ZnAl2S4 (R-3m) by HSE06+D3(BJ) (remark: without LO-TO splitting) => maximum zone-center phonon frequency (no LO-TO splitting) 610 cm^-1
Li2ZnSnS4 (I-42m) by vdW-DF-C09 (remark: without LO-TO splitting) => maximum zone-center phonon frequency (no LO-TO splitting) 417 cm^-1
pyrite-type platinum pernitride by PBEsol (remark: without LO-TO splitting) => maximum zone-center phonon frequency (no LO-TO splitting) 914 cm^-1; vs experimental value: highest zone-centre phonon 891 cm⁻¹ (Raman)
ordered Sn0.5Ge0.5Se2 (Cmmm, no. 65) by PBEsol (remark: without LO-TO splitting) => maximum zone-center phonon frequency (no LO-TO splitting) 213 cm^-1
ordered AgIn0.5Ga0.5Te2 (I-4, no. 82), at 4 GPa by r2SCAN (remark: without LO-TO splitting) => maximum zone-center phonon frequency (no LO-TO splitting) 218 cm^-1
Na3TeF (Pm-3m, no. 221) by LDA (remark: without LO-TO splitting) => maximum zone-center phonon frequency (no LO-TO splitting) 261 cm^-1
HfCoNiSi3 (R3m, no. 160), biaxial ε∥ = -1%, (0001) plane by PBEsol (remark: without LO-TO splitting) => maximum zone-center phonon frequency (no LO-TO splitting) 357 cm^-1
Nb3AsP2 (P-6m2) by HSE06 (remark: without LO-TO splitting) => maximum zone-center phonon frequency (no LO-TO splitting) 396 cm^-1
Ba2SrGa2 (P-3m1, no. 164) by PBEsol (remark: without LO-TO splitting) => maximum zone-center phonon frequency (no LO-TO splitting) 127 cm^-1
Cs2LiYI6 (Fm-3m, no. 225) by r2SCAN (remark: without LO-TO splitting) => maximum zone-center phonon frequency (no LO-TO splitting) 187 cm^-1
Sc8CuRuRh2 (I4/mmm, no. 139) by r2SCAN (remark: without LO-TO splitting) => maximum zone-center phonon frequency (no LO-TO splitting) 250 cm^-1
SrSiAs2 (I-42d) by PBEsol (remark: without LO-TO splitting) => maximum zone-center phonon frequency (no LO-TO splitting) 402 cm^-1
SrCaO4 (C2), -1.5% biaxial strain in the (001) plane by PET-OMat-S (machine-learned potential) (remark: without LO-TO splitting) => maximum zone-center phonon frequency (no LO-TO splitting) 850 cm^-1
rhombohedral potassium niobate (R3m, no. 160) by PBEsol (remark: without LO-TO splitting) => maximum zone-center phonon frequency (no LO-TO splitting) 567 cm^-1; vs experimental value: highest zone-centre phonon 600 cm⁻¹ (A1(TO) frequency)
PbTaF6 (R-3, no. 148) by PBEsol (remark: without LO-TO splitting) => maximum zone-center phonon frequency (no LO-TO splitting) 590 cm^-1
FeB-type TiSi (Pnma), +0.5% biaxial strain in the (001) plane by PBEsol (remark: without LO-TO splitting) => maximum zone-center phonon frequency (no LO-TO splitting) 457 cm^-1